When a neutral Mg vacancy (site 3 of 3) in Mg6VZnO8 (space group P4/mmm) (32-atom cell) is calculated with WC, the calculated gap between filled and empty levels is 0.000 eV. When O substituting for S in SiSSe (space group P-1) (1 in 12) is calculated with DD-r2SCANH, the calculated widest gap near the Fermi level is 4.359 eV and the calculated gap between filled and empty levels is 4.359 eV. We ran PET-OMat-S (machine-learned potential) on a neutral Ta-on-Ni antisite in TaNi3 (space group Pm-3n) (32-atom cell, Ni-rich) and found that its formation energy is 2.99 eV. We ran DFT-HSE06 on the (0001) surface of hexagonal LaBr3 (space group P63/m) (11.1 Å film) and found that its ionization energy is 7.27 eV. When Ca2RhPd3Ge4 (space group P-4m2, tetragonal) is calculated with WC, the density of states within about 0.4 eV of the Fermi level is 0.459 states/eV per atom. When a neutral Te-on-As antisite in Sc8As3Te4S (space group R-3m) (32-atom cell) is calculated with DFT-r2SCAN, the mean outward shift of the defect site's first shell of neighbours is 0.181 Å and the largest shift of a host atom is 0.194 Å. We ran r2SCAN+rVV10 on a neutral selenium-site vacancy (VSe) in W2SeTe3 (space group P-6m2, hexagonal) (48-atom cell, from the pure elements) and found that its formation energy is 4.10 eV. As measured, ZrS (P4/nmm) has a = 3.55, c = 6.31 Å (diffraction). We ran DFT-r2SCAN on ZrS (space group P4/nmm, tetragonal) and found that its lattice constant a is 3.600 Å and its lattice constant c is 5.553 Å. When a neutral P vacancy (site 5 of 5) in Ga6NP5 (space group P3m1) (48-atom cell) is calculated with DFT-r2SCAN, the calculated gap between filled and empty levels is 0.000 eV. When In6P4SbAs (space group C222, orthorhombic) is calculated with r2SCAN+rVV10, the hole mass (harmonic mean over directions) is 0.096 m_e. We ran MACE-MPA-0 (machine-learned potential) on GaAl4P2As3 (space group Imm2, orthorhombic) and found that its volume is 22.3 Å³ per atom. When the (110) face of Ti2MoAu (space group P4/mmm, tetragonal) (4.5 Å film) is calculated with DFT-HSE06, the work function is 4.20 eV. When the (010) surface of GaAl3BAs5 (space group Imm2) (7.7 Å film) is calculated with DFT (LDA) (remark: doubtful: it includes the strain energy of another functional's geometry), the surface energy is 0.89 J/m². When a neutral arsenic-site vacancy (VAs) (site 1 of 3) in GaAl5PAs5 (space group R3, rhombohedral) (24-atom cell) is calculated with DFT-HSE06, the calculated gap between filled and empty levels is 0.000 eV and the largest spin moment on one atom is 0.076 μB. We ran DFT-HSE06 on nickel-site ruthenium (RuNi) in CuAl2-type Ta2Ni (1 in 8) and found that its density of states within about 0.4 eV of the Fermi level is 0.663 states/eV per atom. We ran DFT-HSE06 on Rh4NiZn (space group C2/m, monoclinic) (remark: doubtful: it includes the strain energy of another functional's geometry) and found that its formation energy is -0.07 eV per atom.